formula  space group  case  theory  bulk modulus B_0 [GPa]  experimental value
Cr5MnB4  P4/m  -  DFT (PBE)  284  -
hexagonal RbRhPb3  P63/mmc  -  r2SCAN+rVV10  31  -
tetragonal Nd3Ru4Os2P6  I4/mmm  -  DFT (r2SCAN)  102  -
LiCr(CO3)2  R-3  -  DFT (r2SCAN)  85  -
rhombohedral CsCd4As3  R-3m  -  r2SCAN+rVV10  42  -
cubic Pb2GaTaO6  Fm-3m  non-spin-polarized  DFT (r2SCAN)  187  -
RbBeAs  C2/m  -  r2SCAN+rVV10  28  -
rock-salt ScP  Fm-3m  -  DFT (r2SCAN)  103  -
monoclinic PaUO4Cl2  P21/m  -  r2SCAN+rVV10  53  -
rhombohedral YAlF6  R-3  -  DFT (r2SCAN)  11  -
tetragonal NaNi2As2  I4/mmm  -  DFT (r2SCAN)  73  -
MgCr2O4  Fd-3m  -  DFT (PBE)  170  bulk modulus 189.6 GPa (with its pressure derivative fixed at 4, by X-ray diffraction, on a single crystal)
CaCu5-type YCu5  -  -  DFT (r2SCAN)  124  -
tetragonal Bi2ThO4Cl2  I4/mmm  -  DFT (r2SCAN)  64  -
ScNiB2  Pnma  -  DFT (PBE)  186  -
hexagonal NbFeAs  P-62m  -  DFT (PBE)  184  -